monoclinic Hf2S2SeTe [Cm, No. 8], Cm site ordering, fraction of unlike pairs = 50% by HSE06 (remark: doubtful: a label or description may not fit the structure that was computed) → theoretical VBM–CBM gap 0.55 eV
monoclinic La4O7Pd [C2/m, No. 12], uniaxial [001] strain of -1% by r2SCAN → theoretical VBM–CBM gap 0.70 eV
tetragonal CdPb4S5 [I4/mmm, No. 139], uniaxial [100] strain of +2% by HLE17 → theoretical VBM–CBM gap 1.39 eV
rhombohedral AsGaIn3Sb3 [R3m, No. 160], (10-10)-plane biaxial strain: +0.8% by AM05 → theoretical VBM–CBM gap 0.00 eV
scheelite-type scandium vanadate [I41/a, No. 88], (001)-plane biaxial strain: -0.5% by HSE06 → theoretical VBM–CBM gap 4.10 eV [measured: unstrained ScVO4 (I41/amd): optical gap 3.49 eV (77 K, lowest band of the luminescence excitation spectrum)]
rhombohedral Hg4Mg3Se7 [R3m, No. 160] by HSE06 → theoretical VBM–CBM gap 0.51 eV
tetragonal Au2KP [I-42d, No. 122], biaxially strained by +1.5% in the (001) plane, cell otherwise fixed by vdW-DF-C09 → theoretical VBM–CBM gap 0.94 eV
monoclinic ReS4Sn [C2/m, No. 12], 2 GPa by HISS → theoretical VBM–CBM gap 0.00 eV
triclinic AgN4NaTa2 [P1, No. 1], 4 GPa by HSE06 → theoretical VBM–CBM gap 2.52 eV
hexagonal Al3Hf2Ti2 [P6/mmm, No. 191], +3% strain along [1-100], no Poisson relaxation by HSE06 → theoretical VBM–CBM gap 0.00 eV
trigonal zinc(II) oxide [P3m1, No. 156], (0001)-plane biaxial strain: +3.6% by WC → theoretical VBM–CBM gap 0.64 eV [measured: unstrained ZnO (P63mc): band gap 3.28 eV (powder, 300 K, photoluminescence)]
Fe4Pt3Ni [Pmmm] by r2SCAN+rVV10 → theoretical VBM–CBM gap 0.00 eV